Calculated properties

HSE06 run on anatase-type SnO₂ finished: calculated bandgap energy = 2.87 eV; vs experiment: SnO2 (rutile, P42/mnm): band gap = 3.8 eV (powder, UV-vis-NIR diffuse reflectance)
PET-MAD-S 1.6 (machine-learned potential) run on NbTi3Si4 (Pmmm), neutral Nb vacancy, 32-atom cell, from the pure elements finished: E_f = 1.45 eV
PBEsol run on SrAs2O6 (P-31m), (11-20) surface, 7.4 Å film finished: ionization energy = 7.18 eV
HSE06@PBE run on orthorhombic PbI₂ (Cmce, orthorhombic), 2D form, 2-layer finished: calculated lowest direct bandgap = 3.167 eV; vs experiment: PbI2 (R-3m): band gap = 2.8 eV (film, 2 layers, scanning tunnelling spectroscopy)